Q: What does r2SCAN give for Ag4PdCa5 in No. 123 (uniaxial strain ∥ [100]: +1%)?
A: The calculated VBM–CBM gap is 0.00 eV.

Q: What does r2SCAN+D3(BJ) give for MoVS2Te2 in No. 160?
A: The heat of formation is -0.66 eV atom⁻¹.

Q: What does PBEsol give for Al4InN4As in No. 82?
A: The electron band mass is 0.20 m₀.

Task: estimate the PBEsol+DMFT result for a 2D form of NbSe2Cl2.
Answer: maximum dynamically screened moment of a d shell in the paramagnetic state 0.000 Bohr magnetons and largest equal-time local magnetic moment of any d shell 1.579 Bohr magnetons

Task: estimate the PET-MAD-S 1.6 (machine-learned potential) result for Sn3GeTe4 in R3m.
Answer: volume per atom 32.2 Å^3/atom

Q: What does PBE0 give for C6Br4O6Ru2 in No. 12 (at a pressure of 2 GPa)?
A: The calculated VBM–CBM gap is 4.21 eV.

Task: estimate the LDA+U result for MnMg3O4 in No. 65.
Answer: electron band mass 0.33 m₀

Task: estimate the r2SCAN result for CuCoRu2W4 in No. 38 (uniaxial strain ∥ [001]: +2%).
Answer: near-Fermi-level density of states (DOS, window half-width ≈ 0.2 eV) 0.655 states/eV per atom and uniaxial stress σ (positive in tension) 5.815 GPa

Task: estimate the r2SCAN result for Lu2GeTe in No. 122.
Answer: heat of formation -0.72 eV atom⁻¹

Q: What does PBEsol+DMFT give for H4MnP3NS6 in R3?
A: The maximum dynamically screened moment of a d shell in the paramagnetic state is 4.809 Bohr magnetons and the largest equal-time local magnetic moment of any d shell is 4.830 Bohr magnetons.

Q: What does r2SCAN give for Si in No. 166?
A: The volume per atom is 13.9 Å^3/atom.
Experimentally, Si (Fd-3m) has a volume of 20.02 Å³/atom (300 K, diffraction).

Task: estimate the PBEsol result for ordered Zr0.75Ti0.25O2 in No. 215 (-2.4% biaxial strain parallel to (001)) (remark: doubtful: two programs disagree under PBEsol).
Answer: hole conductivity effective mass (directional harmonic mean) 2.521 m₀

Task: estimate the PBEsol result for Y8Te3 in No. 166 (at a pressure of 4 GPa).
Answer: near-Fermi-level density of states (DOS, window half-width ≈ 0.4 eV) 1.036 states/eV per atom

Task: estimate the PBEsol result for MnB4 in No. 58 (+2% biaxial strain parallel to (100)).
Answer: maximum distance from B to its first-shell neighbors 2.158 angstrom and ε⊥ (normal to the (100) plane) -0.810 %

Q: What does PBEsol give for Fe4V3 in No. 139 (+2% biaxial strain parallel to (001)) (remark: doubtful)?
A: The net magnetization is 0.89 μ_B/atom.

Task: estimate the r2SCAN+D3(BJ) result for C5F2BrI2N in No. 14.
Answer: heat of formation -0.31 eV atom⁻¹